First-principles data

At the r²SCAN+rVV10 level, InScGe2O7 in C2 (on the lattice of YScGe2O7) shows a calculated VBM–CBM gap of 3.39 eV.

According to BEEF-vdW, 3R-Se2Ta has a volume of 24.0 A^3/atom. Measurements on Se2Ta (P63/mmc) find a volume of 21.67 Å³/atom (diffraction).

According to r²SCAN+SOC, tetragonal Br2Cl4K2Mn in I4/mmm has a net magnetic moment μ of 0.33 μB/atom.

According to GAM, trigonal Ga2LaMgNi2 in P-3m1 has a calculated VBM–CBM gap of 0.00 eV.